Computed values

rhombohedral RbScTe2 in R-3m | DFT-r2SCAN | calculated smallest direct gap: 1.658 eV
monoclinic ordered Mg0.25Cd0.5Hg0.25Se0.25Te0.75 in Cm | DFT-HSE06 | calculated smallest direct gap: 1.222 eV
rhombohedral ordered Mg0.5Hg0.5O in R-3m, under 4 GPa pressure | optB88-vdW | calculated smallest direct gap: 2.140 eV
cubic NaLiSe in F-43m | sX-LDA | calculated smallest direct gap: 2.986 eV
tetragonal HfSiO4 in I41/amd, +2% (001) biaxial strain | DSH | calculated smallest direct gap: 8.853 eV
monoclinic Ca3PBrI2 in Pm | DFT-PBEsol (remark: doubtful: it relaxed to a cell whose proportions differ from the given one's by over 8%) | calculated smallest direct gap: 2.246 eV
orthorhombic Ca3SeTe2 in Immm | rev-vdW-DF2 | calculated smallest direct gap: 2.248 eV
rhombohedral FrBiBr6 in R-3, +0.75% (11-20) biaxial strain | DFT-HSE06 | calculated smallest direct gap: 1.361 eV
trigonal ordered RbSnP0.5Sb0.5 in P3m1 | optB86b-vdW | calculated smallest direct gap: 0.348 eV
rhombohedral CsInBr2 in R-3m | DFT (LDA) | calculated smallest direct gap: 2.661 eV
rhombohedral GaTe in R-3m, +1.5% uniaxial strain parallel to [11-20] | HSE06+D3(BJ) | calculated smallest direct gap: 1.095 eV | E(ε) − E(0): 1.550 meV atom⁻¹ | axial stress under uniaxial loading (tensile positive): 1.158 GPa [measured: GaTe (P63/mmc): smallest direct gap 1.45 eV (film, optical transmission)]
tetragonal BaAu2O4 in I41/a, -1.2% uniaxial strain parallel to [001] | DFT-r2SCAN | calculated smallest direct gap: 1.959 eV
tetragonal LuScAs2O8 in I-4m2, strained +3% in shear between [001] and [100] | TASK | calculated smallest direct gap: 5.600 eV
trigonal ordered In0.5Al0.5P0.5As0.5 in P3m1 | EV93 | calculated smallest direct gap: 1.420 eV
monoclinic ordered K0.5Na0.5AgC2N2 in P2/m, under 2 GPa pressure | mTASK | calculated smallest direct gap: 4.029 eV
rhombohedral In7P2As3Sb2 in R3m, -2.25% strain along [1-100], no Poisson relaxation | PBE0+SOC | calculated smallest direct gap: 0.349 eV
rhombohedral PbCd4SeTe4 in R3m | DFT-HSE06 | calculated smallest direct gap: 1.220 eV
monoclinic Ca2MgS3 in Cc, constrained to the Ca2MgSe3 lattice | DFT-HSE06 | calculated smallest direct gap: 4.012 eV
Mg2PbSiSb4 in I-4, -0.8% biaxial strain in the (001) plane | DFT-HSE06 | calculated smallest direct gap: 0.841 eV | E(ε) − E(0): 0.732 meV atom⁻¹ | average in-plane normal stress (+ tensile, − compressive): -0.441 GPa
Te2Se in R3m | GW (G0W0@HSE06) | calculated smallest direct gap: 1.000 eV
rhombohedral MgSc2GeO6 in R3 | DFT-HSE06 | calculated smallest direct gap: 6.294 eV
trigonal Ga5AlAs4Sb2 in P3m1 | CAM-B3LYP | calculated smallest direct gap: 2.896 eV
trigonal Hf2SnS3Se3 in P3m1, +3% (0001) biaxial strain | HSE06+D3(BJ) | calculated smallest direct gap: 1.935 eV | E(ε) − E(0): 19.25 meV atom⁻¹ | average in-plane normal stress (+ tensile, − compressive): 4.487 GPa
CaMgSe2 in R-3m | r2SCANh | calculated smallest direct gap: 3.958 eV
AlRhF6 in R-3 | DFT (LDA) | calculated smallest direct gap: 1.684 eV
SrTiO3 in R-3, +1.5% biaxial strain in the (10-10) plane | HISS | calculated smallest direct gap: 6.135 eV [measured: unstrained SrTiO3 (cubic perovskite, Pm-3m): smallest direct gap 3.75 eV (Γ-Γ)]
tetragonal ordered Sn0.75Ge0.25O2 in P-4m2, +2% (110) biaxial strain | GW (G0W0@r2SCAN) | calculated smallest direct gap: 3.321 eV
InAlAsSb in Pmm2 | r2SCAN0 | calculated smallest direct gap: 1.651 eV
Ca2SnO4 in Imma | rev-vdW-DF2 | calculated smallest direct gap: 2.151 eV [measured: Ca2SnO4 (Pbam): band gap 5.05 eV]
rhombohedral MgZrF6 in R-3 | DFT-HSE06 | calculated smallest direct gap: 9.217 eV
tetragonal Al6P2As3Sb in P-4m2 | DFT-HSE06 | calculated smallest direct gap: 1.622 eV
InAl3BAs5 in R3m | DFT-HSE06 | calculated smallest direct gap: 0.222 eV